formula & symmetry & case & method & remark & result & expt. \\
\hline
β-Si3N4 & - & - & PBE & - & theoretical smallest direct gap 4.452 eV & Si3N4 (c (cubic), Fd-3m): band gap 4.8 eV \\
YZr2Ni3Al3 & Amm2 & - & PBE & - & lattice constant a 3.542 Å; lattice constant b 12.16 Å; lattice constant c 7.011 Å; density 5.813 g/cm³; mean distance to the nearest neighbour 2.582 Å & - \\
Tl6TeO6 & R-3 & uniaxial strain ε = +1.5% along [1-100] & HSE06@PBE & - & theoretical smallest direct gap 2.410 eV & - \\
defect chalcopyrite ZnIn2Se4 & - & (001) in-plane biaxial strain of -1% & PET-OMAD-S (machine-learned potential) & - & volume 26.2 Å³/atom & unstrained ZnIn2Se4 (I-4): volume 26.60 Å³/atom (diffraction) \\
Hf2ZrCN2 & I4/mmm & -2.4% biaxial strain in the (001) plane & PET-MAD-S 1.6 (machine-learned potential) & - & energy relative to the unstrained cell 26.41 meV/atom; mean in-plane stress, positive in tension -15.72 GPa & - \\
Li6PBi & P-6m2 & +1.5% biaxial strain in the (0001) plane, other dimensions held & PBE & - & energy relative to the unstrained cell 2.230 meV/atom; mean in-plane stress, positive in tension 1.317 GPa & - \\
Ni4In7Sb & R3m & - & SevenNet-0 (machine-learned potential) & - & bulk modulus 77 GPa & - \\
MnMoN2 & P-6m2 & (11-20) in-plane biaxial strain of +2% & PBEsol & - & net moment 0.00 μB/atom & - \\
Hf3ZrSe7Te & - & two-dimensional structure & PBE & doubtful & density of states within about 0.2 eV of the Fermi level 0.100 states/eV per atom & - \\
NaMnF4 & P21/c & (001) in-plane biaxial strain of +3% & PBE & - & net moment 0.67 μB/atom & - \\
PtSi & Pmmn & constrained to the NiSi lattice & PBEsol & - & mean distance to the nearest neighbour 2.269 Å; mean distance from the Pt site to its 10 nearest neighbours 2.493 Å & - \\
SrCaBr4 & P4/nmm & - & rev-vdW-DF2 & - & energy of formation -2.14 eV/atom & - \\
CaV3Rh4O12 & Im-3 & - & r2SCAN & - & theoretical gap between filled and empty bands at the mesh's k-points, which can be wider than the band gap (0 if under 0.1 eV) 0.00 eV & - \\
FeCoTe2 & Imm2 & (001) in-plane biaxial strain of -1.2% & PBEsol & - & net moment 0.38 μB/atom & - \\
Fe2CoNi & P4/mmm & - & EAM (force field) & doubtful: it relaxed to a cell whose proportions differ from the given one's by over 8% & volume 11.5 Å³/atom & - \\
Hf3Si3As8 & C2 & - & PET-OMat-S+D3(BJ) (machine-learned potential) & - & bulk modulus 67 GPa & - \\
AlCu3 & Pmm2 & - & PET-OMat-S (machine-learned potential) & - & energy of formation -0.16 eV/atom & AlCu3 (phase not stated): formation enthalpy -16.8 kcal/mol (298 K) \\
TiVCo2Si2 & P21/m & - & LDA & - & shortest distance from Co to its first shell of neighbours 2.222 Å; longest distance from Co to its first shell of neighbours 2.284 Å & - \\
AgZn3SbO6 & R-3c & - & PBEsol & - & energy of formation -1.13 eV/atom & - \\
TiTaAl4 & Imma & +1.6% biaxial strain in the (100) plane & PBEsol & - & lattice constant a 3.883 Å; lattice constant b 3.996 Å; lattice constant c 24.75 Å; density 5.824 g/cm³; mean distance to the nearest neighbour 2.722 Å; shortest distance from Ta to its first shell of neighbours 2.740 Å & - \\
NbZr2SnO8 & Amm2 & - & PBEsol & doubtful & density of states within about 0.4 eV of the Fermi level 0.210 states/eV per atom & - \\
Al2PAs & P3m1 & - & r2SCAN & - & theoretical smallest direct gap 2.469 eV & - \\
CoAl2B6 & R-3m & - & LDA & not the ground state; doubtful: it includes the strain energy of another functional's geometry & energy of formation -0.03 eV/atom & - \\
BiSbTe3 & - & two-dimensional structure & PBEsol & - & electron affinity 4.33 eV & - \\